r2SCAN+rVV10 predicts that Ti2OSe2 [P63/m] (remark: the magnetic order is undecided) has a largest atomic moment of 0.39 μB, a magnetisation of 0.00 T, a size of the spin polarisation at Fermi level of 0.00 % and a lead of parallel spins over the best other order of -4 meV per magnetic atom. r2SCAN predicts that Mn3NbScV [P63mc] has a largest atomic moment of 2.64 μB, a magnetisation of 0.46 T and a size of the spin polarisation at Fermi level of 17 %. r2SCAN+U gives LiMnO2 [C2/c] a largest atomic moment of 3.31 μB, a magnetisation of 0.00 T and a lead of parallel spins over the best other order of -25.1 meV per magnetic atom. As measured, LiMnO2 (Pmmn) has an ordered moment of 3.69 μB (for Mn, 11 K, neutron powder diffraction). r2SCAN predicts that Cr3GeTe3 [P63/m] has a largest atomic moment of 3.13 μB, a magnetisation of 0.00 T, a size of the spin polarisation at Fermi level of 0.00 % and a lead of parallel spins over the best other order of -44 meV per magnetic atom. r2SCAN+rVV10 predicts that Bi2FeTe5 [I4/mmm] has a largest atomic moment of 3.40 μB, a magnetisation of 0.00 T, a size of the spin polarisation at Fermi level of 0.00 % and a lead of parallel spins over the best other order of -88 meV per magnetic atom. r2SCAN gives Cr3GeSiSnTi3 [P-6] a largest atomic moment of 2.41 μB, a magnetisation of 0.42 T, a size of the spin polarisation at Fermi level of 7 % and a lead of parallel spins over the best other order of 100 meV per magnetic atom. r2SCAN predicts that GaGeMn2Y [I4mm] has a largest atomic moment of 3.58 μB, a magnetisation of 0.00 T, a size of the spin polarisation at Fermi level of 0.00 % and a lead of parallel spins over the best other order of -112 meV per magnetic atom. r2SCAN predicts that GaMnPt2 [I4/mmm] has a largest atomic moment of 3.99 μB, a magnetisation of 0.87 T, a size of the spin polarisation at Fermi level of 18 % and a lead of parallel spins over the best other order of 51 meV per magnetic atom. r2SCAN predicts that Al8Fe4Nb [I4/mmm] has a largest atomic moment of 1.90 μB, a magnetisation of 0.44 T, a size of the spin polarisation at Fermi level of 5 % and a lead of parallel spins over the best other order of 20 meV per magnetic atom. r2SCAN gives Sr3Lu2Fe2Nb2As2N6S [Immm] a largest atomic moment of 2.96 μB, a magnetisation of 0.00 T, a size of the spin polarisation at Fermi level of 0.00 % and a lead of parallel spins over the best other order of -306 meV per magnetic atom. r2SCAN predicts that CoZnZr3 [I4mm] has a largest atomic moment of 1.60 μB, a magnetisation of 0.20 T, a size of the spin polarisation at Fermi level of 21 % and a lead of parallel spins over the best other order of 8 meV per magnetic atom. r2SCAN predicts that CaCo3Cu5 [P2/m] (remark: the magnetic order is undecided) has a largest atomic moment of 2.11 μB, a magnetisation of 0.54 T, a size of the spin polarisation at Fermi level of 44 % and a lead of parallel spins over the best other order of 0.0 meV per magnetic atom. r2SCAN gives AcFe2Ge2 [I4/mmm] a largest atomic moment of 2.74 μB, a magnetisation of 0.00 T, a size of the spin polarisation at Fermi level of 0.00 % and a lead of parallel spins over the best other order of -41 meV per magnetic atom. r2SCAN predicts that Ge2ScV2Y [P4/nmm] has a largest atomic moment of 1.95 μB, a magnetisation of 0.00 T, a size of the spin polarisation at Fermi level of 0.00 % and a lead of parallel spins over the best other order of -234.4 meV per magnetic atom. r2SCAN gives CrTaTi [P4122] a largest atomic moment of 1.78 μB, a magnetisation of 0.00 T, a size of the spin polarisation at Fermi level of 0.00 % and a lead of parallel spins over the best other order of -76 meV per magnetic atom. r2SCAN+rVV10 predicts that GaGeMn4NbW [R3m] has a largest atomic moment of 3.27 μB, a magnetisation of 1.08 T, a size of the spin polarisation at Fermi level of 11 % and a lead of parallel spins over the best other order of 112 meV per magnetic atom.